First-principles data

## Si1 Ti1, slab model of the (100) surface, ~11 Å thick, outermost Ti replaced by Hf
revPBE results
remark: doubtful
density of states within about 0.2 eV of the Fermi level: 0.559 states/eV per atom

## TiO2-II (Pbcn), (100) surface, 9.1 Å film
r2SCAN results
ionization energy: 8.1 eV
experiment: TiO2 (phase not stated): ionisation energy 7.3 eV

## (112̄0) WZ AlAs surface, 10.0 Å slab
HSE06@PBE results
electron affinity: 3.6 eV
experiment: AlAs (F-43m): electron affinity 3.56 eV

## simple cubic Ge
BLYP results
density of states within about 0.4 eV of the Fermi level: 0.455 states/eV per atom

## rhombohedral WS₂
PBE0@PBE results
calculated band gap: 2.0 eV
experiment: optical gap 2.07 eV (3R)

## (112̄0) rhombohedral ordered In₀.₄Al₀.₆As surface (R3m, No. 160), 4.1 Å slab
LDA results
ionization energy: 5.5 eV

## orthorhombic Hf3 Mo1 N2 (Amm2, No. 38)
LDA results
density of states within about 0.4 eV of the Fermi level: 0.496 states/eV per atom

## RhCo (R-3m), (11-20) surface, 7.9 Å film
LDA (VWN) results
density of states within about 0.2 eV of the Fermi level: 1.601 states/eV per atom
spin polarisation near the Fermi level: -24.04 %
largest spin moment on one atom: 1.934 μB

## rock salt YSb (Fm3̄m, No. 225)
PBEsol results
density of states within about 0.4 eV of the Fermi level: 0.161 states/eV per atom

## rhombohedral ordered GeTe₀.₇₅Se₀.₂₅ (R3m, No. 160)
PBEsol results
density: 6.163 g/cm³
mean distance to the nearest neighbour: 2.729 Å
lattice constant a: 8.225 Å
lattice constant c: 10.38 Å
mean distance from Te to its 6 nearest neighbours: 2.950 Å
mean distance from Se to its 6 nearest neighbours: 2.943 Å

## ZnBi (Pbca), (001) surface, 12.4 Å film
PBEsol results
work function: 4.1 eV

## trigonal Mo1 S2 Se2 W1 (P3m1, No. 156), neutral vacancy on the selenium sublattice (next to 3 W), 24-atom simulation cell, with respect to the elemental phases
LDA results
remark: doubtful: it includes the strain energy of another functional's geometry
formation energy: 3.1 eV

## Pb3 S2 Se2 Sn1, nanosheet
PET-MAD-S 1.6 (machine-learned potential) results
energy of mixing from Sn2SSe and Pb2SSe as such sheets: -3.316 meV/atom

## monoclinic Hf1 O4 W1 (P2₁/c, No. 14)
LDA results
shortest distance between two atoms: 1.974 Å

## (101̄0) trigonal Al3 Pt2 surface (P3̄m1, No. 164), 3.6 Å slab
PET-MAD-S 1.6 (machine-learned potential) results
surface energy: 2.1 J/m²

## zinc-blende SiGe (F-43m), (110) surface, 15.7 Å film, hydrogen-capped
PBE results
electron affinity: 3.6 eV

## tetragonal Al3 Ge1 Hf8 (P422, No. 89), zinc-for-aluminum substitution (site 2 of 3), 1-in-6 replacement
PBEsol results
density of states within about 0.4 eV of the Fermi level: 0.890 states/eV per atom

## cubic Ca1 Cl2 (Fm3̄m, No. 225)
PBE+D3(BJ) results
calculated widest gap near the Fermi level: 5.134 eV
calculated gap between filled and empty levels: 5.134 eV
experiment: Ca1 Cl2 (Pnnm): band gap 10.5 eV (single crystal, XPS and quantum yield)

## cubic Ba1 O6 Sn1 Sr1 Ti1 (F4̄3m, No. 216)
mBJ results
electron effective mass: 0.47 electron masses

## 2H-SiC (P6₃mc, No. 186), neutral vacancy on the silicon sublattice, supercell of 48 atoms, under silicon-rich conditions
PBEsol results
formation energy: 8.3 eV

## trigonal ordered GaAs₀.₅Sb₀.₅ (P3m1, No. 156), neutral interstitial copper, 36-atom simulation cell, with respect to the elemental phases
optB88-vdW results
remark: doubtful: it includes the strain energy of another functional's geometry
formation energy: 1.8 eV

## hexagonal ordered Sn₁.₅Si₁.₅N₄ (P6̄, No. 174), bismuth-for-silicon substitution, 1-in-6 replacement
LDA results
calculated gap between filled and empty levels: 0.000 eV

## cubic AlSb
PET-OMat-S (machine-learned potential) results
volume: 30 Å³ per atom
experiment: volume 28.86 Å³/atom (diffraction)

## (100) orthorhombic PdSi surface, 8.3 Å slab
PBEsol results
surface energy: 1.8 J/m²

## trigonal Al1 Cu2 In1 O4 (P3̄m1, No. 164), neutral vacancy on the indium sublattice, 32-site supercell
PBEsol results
largest spin moment on one atom: 0.216 μB

## (112̄0) rhombohedral Lu1 O1 Rb1 S1 surface (R3m, No. 160), 5.5 Å slab
r2SCAN results
ionization energy: 4.4 eV

## ScZrTiTaO8 (I-4)
SevenNet-l3i5+D3(BJ) (machine-learned potential) results
formation energy: -3.2 eV per atom

## GeSiO4 (P21)
PBEsol results
lattice constant a: 4.999 Å
lattice constant b: 5.038 Å
lattice constant c: 7.036 Å
density: 3.087 g/cm³
mean distance to the nearest neighbour: 1.665 Å
β of the conventional cell: 90.21 °

## (010) monoclinic HfO₂ surface, 5.2 Å slab
PBEsol results
mean distance to the nearest neighbour: 1.963 Å
distance between the film's outermost nuclei: 4.113 Å
shortest distance between two atoms: 1.913 Å

## rhombohedral ordered Ge₀.₂Si₀.₈C (R3m, No. 160)
GFN1-xTB (tight binding) results
volume: 11 Å³ per atom

## beta-HfNI, nanosheet, 2-layer stack
PBE results
ionization energy: 5.0 eV

## monoclinic Bi2 Sb2 Se3 Te3 (Cm, No. 8)
PBE+D3(BJ) results
mean distance from Te to its 3 nearest neighbours: 3.100 Å